- HfTiNbIn (space group P4mm): MACE-MPA-0 (machine-learned potential) elastic tensor component C44 63.78 GPa, isotropic Poisson ratio (VRH) 0.327, polycrystalline longitudinal elastic wave velocity vl 4.264 km/s, polycrystalline shear wave velocity 2.160 km/s, θD from the mean sound velocity 266.2 K
- Sn3GeSi6 (space group R3m): PET-MAD-S 1.6+D3(BJ) (machine-learned potential) elastic tensor component C44 32.93 GPa, isotropic Poisson ratio (VRH) 0.262, Vickers hardness (empirical model) 5.507 GPa, polycrystalline longitudinal elastic wave velocity vl 5.259 km/s, polycrystalline shear wave velocity 2.987 km/s, θD from the mean sound velocity 341.5 K
- K2Cd2F4BrCl (space group I4mm): SevenNet-0 (machine-learned potential) elastic tensor component C44 2.86 GPa, isotropic Poisson ratio (VRH) 0.376, polycrystalline longitudinal elastic wave velocity vl 3.088 km/s, polycrystalline shear wave velocity 1.375 km/s, θD from the mean sound velocity 160.8 K
- Ba3GaO5 (space group I4/mcm): MACE-MPA-0 (machine-learned potential) elastic tensor component C44 17.41 GPa, highest zone-center phonon frequency of the computed cell 570.8 cm-1, isotropic Poisson ratio (VRH) 0.351, polycrystalline longitudinal elastic wave velocity vl 3.950 km/s, polycrystalline shear wave velocity 1.894 km/s, θD from the mean sound velocity 241.4 K
- YZrPb (space group P4/nmm): SevenNet-0 (machine-learned potential) elastic tensor component C44 19.53 GPa, isotropic Poisson ratio (VRH) 0.421, polycrystalline longitudinal elastic wave velocity vl 3.327 km/s, polycrystalline shear wave velocity 1.227 km/s, θD from the mean sound velocity 137.7 K
- HfPdIn (space group P63/mmc): MACE-MPA-0 (machine-learned potential) elastic tensor component C44 38.21 GPa, isotropic Poisson ratio (VRH) 0.342, polycrystalline longitudinal elastic wave velocity vl 4.063 km/s, polycrystalline shear wave velocity 1.992 km/s, θD from the mean sound velocity 249.4 K
- Rh₂AgSn (space group Fm-3m): GGA-PBEsol elastic tensor component C44 98.31 GPa, isotropically averaged Drude plasma energy 4.945 eV, ⟨ρλ⟩ (orientational average) 14.58 10⁻¹⁶ Ω m², isotropic Poisson ratio (VRH) 0.352, polycrystalline longitudinal elastic wave velocity vl 4.892 km/s, polycrystalline shear wave velocity 2.337 km/s
- ZrAl₂Si (space group I4/mmm): SevenNet-l3i5 (machine-learned potential) elastic tensor component C44 25.22 GPa, isotropic Poisson ratio (VRH) 0.383, polycrystalline longitudinal elastic wave velocity vl 5.799 km/s, polycrystalline shear wave velocity 2.523 km/s, θD from the mean sound velocity 329.9 K
- GaB₄N₄P (space group R3m): PET-MAD-S 1.6 (machine-learned potential) elastic tensor component C44 162.1 GPa, isotropic Poisson ratio (VRH) 0.230, Vickers hardness (empirical model) 25.02 GPa, polycrystalline longitudinal elastic wave velocity vl 10.71 km/s, polycrystalline shear wave velocity 6.339 km/s, θD from the mean sound velocity 1043 K
- Zr2As (space group I4/mmm): PET-OMat-S (machine-learned potential) elastic tensor component C44 59.04 GPa, isotropic Poisson ratio (VRH) 0.289, polycrystalline longitudinal elastic wave velocity vl 5.269 km/s, polycrystalline shear wave velocity 2.870 km/s, θD from the mean sound velocity 351.7 K
- TiZr₂MoN₄ (space group P3m1): r²SCAN (remark: doubtful) elastic tensor component C44 123.8 GPa, isotropic Poisson ratio (VRH) 0.261, polycrystalline longitudinal elastic wave velocity vl 8.088 km/s, polycrystalline shear wave velocity 4.603 km/s, θD from the mean sound velocity 681.4 K
- Ca2LiO2Br (space group R-3m): SevenNet-0 (machine-learned potential) elastic tensor component C44 9.15 GPa, isotropic Poisson ratio (VRH) 0.355, polycrystalline longitudinal elastic wave velocity vl 5.513 km/s, polycrystalline shear wave velocity 2.617 km/s, θD from the mean sound velocity 325.9 K
- FrRbAg2Te2 (space group P-3m1): PET-MAD-S 1.6+D3(BJ) (machine-learned potential) elastic tensor component C44 10.95 GPa, isotropic Poisson ratio (VRH) 0.254, polycrystalline longitudinal elastic wave velocity vl 2.706 km/s, polycrystalline shear wave velocity 1.555 km/s, θD from the mean sound velocity 155.8 K
- TiTaNb (space group I4mm): PET-OMat-S (machine-learned potential) elastic tensor component C44 6.11 GPa, isotropic Poisson ratio (VRH) 0.448, polycrystalline longitudinal elastic wave velocity vl 3.873 km/s, polycrystalline shear wave velocity 1.187 km/s, θD from the mean sound velocity 153.8 K [expt.: TiTaNb (alloy, Im-3m): Debye temperature = 222 K (calorimetric, T³ term of normal-state heat capacity)]
- Mn3Pd2 (space group P4/mmm): PET-OMat-S (machine-learned potential) (remark: not the ground state) elastic tensor component C44 74.94 GPa, isotropic Poisson ratio (VRH) 0.327, polycrystalline longitudinal elastic wave velocity vl 4.723 km/s, polycrystalline shear wave velocity 2.397 km/s, θD from the mean sound velocity 326.4 K
- Pt5Li (space group P4/mmm): PET-OMat-S (machine-learned potential) elastic tensor component C44 60.68 GPa, isotropic Poisson ratio (VRH) 0.319, polycrystalline longitudinal elastic wave velocity vl 3.206 km/s, polycrystalline shear wave velocity 1.654 km/s, θD from the mean sound velocity 223.2 K
- Ta₂P₃ (space group P-6m2): PET-MAD-S 1.6 (machine-learned potential) elastic tensor component C44 83.44 GPa, isotropic Poisson ratio (VRH) 0.251, polycrystalline longitudinal elastic wave velocity vl 5.412 km/s, polycrystalline shear wave velocity 3.121 km/s, θD from the mean sound velocity 402.9 K
- ScCuPb (space group F-43m): GGA-PBEsol elastic tensor component C44 52.21 GPa, isotropic Poisson ratio (VRH) 0.254, polycrystalline longitudinal elastic wave velocity vl 4.207 km/s, polycrystalline shear wave velocity 2.417 km/s, θD from the mean sound velocity 292.8 K
- Na₂CdPbO₄ (space group I-42m): SevenNet-0 (machine-learned potential) elastic tensor component C44 19.02 GPa, isotropic Poisson ratio (VRH) 0.379
- BaZn3Al (space group I4mm): PET-OMat-S (machine-learned potential) elastic tensor component C44 18.56 GPa, isotropic Poisson ratio (VRH) 0.304, polycrystalline longitudinal elastic wave velocity vl 3.576 km/s, polycrystalline shear wave velocity 1.898 km/s, θD from the mean sound velocity 221.8 K
- MoSi2-type FeAl2 (space group I4/mmm): PET-OMAD-S (machine-learned potential) elastic tensor component C44 148.4 GPa, isotropic Poisson ratio (VRH) 0.236, polycrystalline longitudinal elastic wave velocity vl 7.477 km/s, polycrystalline shear wave velocity 4.393 km/s, θD from the mean sound velocity 625.6 K
- CaZn4O5 (space group I4/mmm): rigid-ion Morse (force field) elastic tensor component C44 83.12 GPa, isotropic Poisson ratio (VRH) 0.255, polycrystalline longitudinal elastic wave velocity vl 6.617 km/s, polycrystalline shear wave velocity 3.796 km/s, θD from the mean sound velocity 577.5 K
- In₂SnS (space group I-42d): GGA-PBEsol elastic tensor component C44 22.89 GPa, highest zone-center phonon frequency of the computed cell 227.3 cm-1, isotropic Poisson ratio (VRH) 0.332, polycrystalline longitudinal elastic wave velocity vl 3.514 km/s, polycrystalline shear wave velocity 1.763 km/s, θD from the mean sound velocity 188.4 K
- ScZrRuRh (space group P4mm): GGA-PBEsol elastic tensor component C44 61.40 GPa, isotropically averaged Drude plasma energy 3.467 eV, ab-plane unscreened plasma frequency 3.730 eV, ⟨ρλ⟩ (orientational average) 21.30 10⁻¹⁶ Ω m², ρλ perpendicular to the c-axis 17.88 10⁻¹⁶ Ω m², ρλ along the c-axis 34.44 10⁻¹⁶ Ω m²
- In₃Ga₃AlP₇ (space group R3m): SevenNet-l3i5 (machine-learned potential) elastic tensor component C44 31.08 GPa, isotropic Poisson ratio (VRH) 0.257, Vickers hardness (empirical model) 5.304 GPa, polycrystalline longitudinal elastic wave velocity vl 5.124 km/s, polycrystalline shear wave velocity 2.930 km/s, θD from the mean sound velocity 340.3 K
- Cd₂Hg₂SSe₃ (space group P3m1): GGA-PBEsol elastic tensor component C44 12.58 GPa, isotropic Poisson ratio (VRH) 0.374, polycrystalline longitudinal elastic wave velocity vl 3.290 km/s, polycrystalline shear wave velocity 1.474 km/s, θD from the mean sound velocity 163.8 K
- Hg₄CdS₅ (space group R3m): Stillinger-Weber (force field) elastic tensor component C44 24.38 GPa, isotropic Poisson ratio (VRH) 0.321, polycrystalline longitudinal elastic wave velocity vl 3.808 km/s, polycrystalline shear wave velocity 1.954 km/s, θD from the mean sound velocity 222.6 K
- InGeAsS (space group P3m1): PET-OMAD-S+D3(BJ) (machine-learned potential) elastic tensor component C44 20.59 GPa, isotropic Poisson ratio (VRH) 0.244
- KFeF6 (space group R-3m): GGA-PBEsol elastic tensor component C44 6.03 GPa, maximum local spin moment 2.237 μ_B, isotropic Poisson ratio (VRH) 0.315, polycrystalline longitudinal elastic wave velocity vl 2.900 km/s, polycrystalline shear wave velocity 1.508 km/s, θD from the mean sound velocity 206.8 K
- RhPt₂Zn₄ (space group I4/mmm): PET-OMat-S (machine-learned potential) (remark: doubtful: it relaxed to a cell whose proportions differ from the given one's by over 8%) elastic tensor component C44 77.73 GPa, isotropic Poisson ratio (VRH) 0.328, polycrystalline longitudinal elastic wave velocity vl 4.312 km/s, polycrystalline shear wave velocity 2.183 km/s, θD from the mean sound velocity 290.5 K
- AgCuHgSiTe₄ (space group I-4): PET-OMat-S (machine-learned potential) elastic tensor component C44 24.12 GPa, isotropic Poisson ratio (VRH) 0.328, polycrystalline longitudinal elastic wave velocity vl 3.224 km/s, polycrystalline shear wave velocity 1.631 km/s, θD from the mean sound velocity 174.1 K
- Ti₄Ni₃ (space group P6/mmm): EAM (force field) elastic tensor component C44 24.87 GPa, isotropic Poisson ratio (VRH) 0.332, polycrystalline longitudinal elastic wave velocity vl 5.651 km/s, polycrystalline shear wave velocity 2.832 km/s, θD from the mean sound velocity 387.5 K